Compound, Space group, System, Method, Remark, Formation energy from the elements [eV per atom], experiment
rhombohedral NaTaO3 (sodium metatantalate), R3c, -, HSE06, -, -2.7, "NaTaO3 (orthorhombic perovskite, Pnma): formation enthalpy = -1378 kJ/mol (powder, 298 K, oxide melt solution calorimetry with thermochemical cycle)"
tetragonal HfIn3, I4/mmm, -, TM, doubtful: it includes the strain energy of another functional's geometry, -0.2, -
tetragonal CrHfN2, I4_1/amd, -, GAM, doubtful: it includes the strain energy of another functional's geometry, -0.5, -
trigonal Bi2Se2ICl, P3m1, superlattice with a 1 + 1 repeat, PET-OMat-S+D3(BJ) (machine-learned potential), -, -0.7, -
Pb2CdSnSe2S2, P2/m, 2 + 2 superlattice, HSE06, doubtful: it includes the strain energy of another functional's geometry, -0.5, -
Ti6NbMoCu4, Pmmm, 1 + 1 superlattice, PET-OMat-S (machine-learned potential), -, -0.1, -
Zr2V2GeSi, P4mm, -, PBEsol, -, -0.8, -
hexagonal NbRuCo, P6_3/mmc, -, PBEsol, -, -0.3, -
Cd4SSeTe2, I-4, -, TM, doubtful: it includes the strain energy of another functional's geometry, -0.4, -
orthorhombic Nb2Pd3Pt3, Pmmm, superlattice with a 1 + 1 repeat, BEEF-vdW, doubtful: it includes the strain energy of another functional's geometry, -0.5, -
monoclinic CsRb3Pt2Bi2Sb2, Cm, superlattice with a 2 + 2 repeat, r2SCAN, -, -0.5, -
hexagonal Ti2Sn, P6_3/mmc, -, AM05, doubtful: it includes the strain energy of another functional's geometry, -0.4, -